Calculated properties

The (10-10) facet of MgTe (magnesium telluride) (#181) (film 6.5 angstroms in thickness) was studied in HSE06@PBE, where its calculated smallest direct gap equals 2.958 eV. Experiment gives bulk MgTe (F-43m) a band gap of 3.5 eV (quoted in the Experimental column of Table 1). Pb2SSe (#166) was studied in LDA (remark: doubtful: the gap is so narrow that the bands may be crossed or inverted), where its calculated smallest direct gap equals 0.113 eV. As measured, PbS0.5Se0.5 (alloy, Fm-3m) has a band gap of 0.33 eV (300 K). The (11-20) surface of InGaSbAs (P3m1) (6.4 Å film) was studied in GGA-PBEsol, where its calculated smallest direct gap equals 0.827 eV. theta-alumina was studied in PBE+D4, where its calculated smallest direct gap equals 4.913 eV. Measurements on Al2O3 (α, R-3c) find a band gap of 8.8 eV (direct). Within HSE, the Ge3SSeTe(11-20) surface (#156) (film 6.0 angstroms in thickness) (remark: doubtful: the cells may differ in a second way, such as a distortion that only some of them made, so their differences needn't come from the stated change) is found to have a calculated smallest direct gap of 0.931 eV. A (11-20)-oriented slab of Ga2AsSb (roughly 8 Å in thickness, a {110} face of the cubic parent, outermost arsenic substituted with phosphorus) was studied in HSEsol, where its calculated smallest direct gap equals 1.538 eV. Within HSE06@PBE, In2AlAs3 (#44) is found to have a calculated smallest direct gap of 1.072 eV. Within PBE0@PBE, MgCdCl4 (#13) is found to have a calculated smallest direct gap of 6.113 eV. An atomically thin sheet of WMoO4 (#8) (1 layer thick) was studied in GGA-PBE, where its calculated smallest direct gap equals 1.777 eV. WMoO6 (#26) was studied in r²SCAN+rVV10, where its calculated smallest direct gap equals 2.614 eV. AgP2SbSe6 (#5) was studied in HSE06@PBE, where its calculated smallest direct gap equals 1.726 eV. Within GGA-PBE, the Sc4InN5(0 0 1) surface (#87) (film 4.5 angstroms in thickness) is found to have a calculated smallest direct gap of 1.495 eV. Within HSE06@PBE, the (11-20) surface of Al2AsP (P3m1) (3.9 Å film) is found to have a calculated smallest direct gap of 3.027 eV. The (11-20) surface of B2AsSb (R3m) (8.9 Å film) was studied in GGA-PBEsol, where its calculated smallest direct gap equals 0.490 eV. the B1 barium selenide(0 0 1) surface (film 16.7 angstroms in thickness) was studied in PBE0@PBE, where its calculated smallest direct gap equals 3.488 eV. In the lab, bulk BaSe (NaCl type, Fm-3m) shows a smallest direct gap of 3.66 eV (single crystal, 2 K, direct gap at X point). The (110) surface of NaLiSiH6 (F-43m) (10.0 Å film) was studied in r²SCAN, where its calculated smallest direct gap equals 2.409 eV. A (11-20)-oriented slab of GeTe (germanium telluride) (ca. 13 Å thick) was studied in SCAN, where its calculated smallest direct gap equals 0.737 eV. the Rb4PtPdC4(11-20) surface (#164) (film 10.7 angstroms in thickness) was studied in GGA-PBEsol, where its calculated smallest direct gap equals 1.044 eV. WS2 (tungsten disulfide) (#194) was studied in r²SCAN, where its calculated smallest direct gap equals 1.963 eV. In the lab, WS2 (P63/mmc) shows a smallest direct gap of 1.98 eV (300 K, A exciton transition energy, exciton binding not added). Within PBE+D3(BJ), an atomically thin sheet of WSSe (#44) (1 layer thick) is found to have a calculated smallest direct gap of 1.688 eV. Experiment gives WSSe (alloy, P63/mmc) an optical gap of 1.77 eV (1 layer, micro-photoluminescence peak). Within HSE, an atomically thin sheet of BiPTa2O4S4 (#8) (2 ML) is found to have a calculated smallest direct gap of 2.984 eV. Within HSE06@PBE, the Al2GaP2As(11-20) surface (#156) (film 3.9 angstroms in thickness) is found to have a calculated smallest direct gap of 2.961 eV. HfSSe (#156) was studied in GLLB-SC, where its calculated smallest direct gap equals 2.376 eV. Within r²SCAN, the (110) surface of chalcopyrite MgSiAs2 (I-42d) (4.2 Å film) is found to have a calculated smallest direct gap of 1.474 eV. Experimentally, bulk MgSiAs2 (I-42d) has a band gap of 1.83 eV. Within PBEsol+D3(BJ), the Ag2GeS3(1 0 0) surface (#36) (film 11.7 angstroms in thickness) is found to have a calculated smallest direct gap of 1.161 eV. Experiment gives bulk Ag2GeS3 (Cmc21) a smallest direct gap of 2.13 eV (powder, UV-vis diffuse reflectance). the KYS2(11-20) surface (#166) (film 10.1 angstroms in thickness) was studied in LDA, where its calculated smallest direct gap equals 1.905 eV. Within HSE06@PBE, the Ge2STe(0 1 0) surface (#8) (film 6.0 angstroms in thickness) is found to have a calculated smallest direct gap of 1.494 eV. Within HSE, the (110) surface of CdO (Fm-3m) (6.7 Å film) is found to have a calculated smallest direct gap of 0.649 eV. Measurements on bulk CdO (rocksalt, Fm-3m) find a smallest direct gap of 2.3 eV (optical band gap). Within HSE06@PBE, Mg2SnSiN4 (#82) is found to have a calculated smallest direct gap of 3.513 eV. The (0 1 0) facet of Ta2O5 (tantalum pentoxide) (#59) (film 6.5 angstroms in thickness) was studied in GGA-PBEsol, where its calculated smallest direct gap equals 3.010 eV. In the lab, bulk Ta2O5 (Amm2) shows a band gap of 4.0 eV (powder, diffuse reflectance). Within HSE06@PBE, W2S3Se (#8) is found to have a calculated smallest direct gap of 1.979 eV. An atomically thin sheet of BiSbSeTe2 (#10) (2 ML) was studied in HSE03, where its calculated smallest direct gap equals 0.760 eV.